Computed values

## ordered Pd2Ag2Al0.5Ga0.5 [Cmmm, no. 65]
r2SCAN-L results
cell volume per atom: 16 Å3/atom

## Cu2ThSb2 [P-3m1, no. 164]
r²SCAN results
cell volume per atom: 24 Å3/atom

## Al7P4As3 [R3m, no. 160]
r²SCAN results
cell volume per atom: 22 Å3/atom

## ordered ZnSn0.5Si0.5O3 [R3, no. 146], (11-20) biaxial strain, ε = +3.6%
r2SCAN+rVV10 results
cell volume per atom: 10 Å3/atom

## Cu3Au-type Pt3Cd, (001) biaxial strain, ε = +1.6%
HSE results
cell volume per atom: 16 Å3/atom

## K4HClBr2 [P2/m, no. 10]
SOGGA results
cell volume per atom: 31 Å3/atom

## LiCd2InTe4 [I-42m, no. 121]
HSE results
cell volume per atom: 34 Å3/atom

## H3F2 [P1], at 6 GPa
r2SCAN+D3(BJ) results
cell volume per atom: 7 Å3/atom

## TiTa2C3 [Immm, no. 71]
TM results
cell volume per atom: 11 Å3/atom

## Sc4GeO8 [C2/m, no. 12]
rigid-ion Morse (force field) results
cell volume per atom: 13 Å3/atom

## VIrSn [F-43m, no. 216]
PET-OMat-S (machine-learned potential) results
cell volume per atom: 19 Å3/atom

## La4Ag3Zn [P4/mmm], at 2 GPa
r²SCAN results
cell volume per atom: 26 Å3/atom

## L12 Ni3Fe [Pm-3m], -3% uniaxial strain along [110]
SevenNet-0 (machine-learned potential) results
cell volume per atom: 11 Å3/atom
experiment: unstrained Ni3Fe (Pm-3m): volume 11.14 Å³/atom (diffraction)

## HfTiNbIn [P4mm, no. 99]
r2SCAN+SOC results
cell volume per atom: 20 Å3/atom

## CuRhS2 [R-3m, no. 166]
r2SCAN+D3(BJ)-ATM+SOC results
cell volume per atom: 18 Å3/atom

## In4Ga2Sb5As [P3m1, no. 156]
PET-OMat-S (machine-learned potential) results
cell volume per atom: 33 Å3/atom

## V2NbMoC3 [R3m]
SG4 results
cell volume per atom: 11 Å3/atom

## H4GeNCl3 [R3, no. 146], external pressure of 2 GPa
HSE06+D3 results
cell volume per atom: 16 Å3/atom

## Ga4Al2PSb5 [P3m1, no. 156]
GGA-PBEsol results
cell volume per atom: 27 Å3/atom

## AgIn2SbTe2 [I-4m2, no. 119]
rVV10 results
cell volume per atom: 36 Å3/atom

## cadmium orthogermanate [I-42m, no. 121]
PBEsol+D3(BJ) results
cell volume per atom: 16 Å3/atom
experiment: Cd2GeO4 (Pnma): volume 13.54 Å³/atom (diffraction)

## Ti3CoIr2Al6 [Cmmm, no. 65], external pressure of 15 GPa
r²SCAN results
cell volume per atom: 13 Å3/atom

## rock-salt SnAs [Fm-3m], at 4 GPa
LDA results
cell volume per atom: 22 Å3/atom

## Ca2PdSn3 [Cm, no. 8]
r2SCAN+SOC results
cell volume per atom: 25 Å3/atom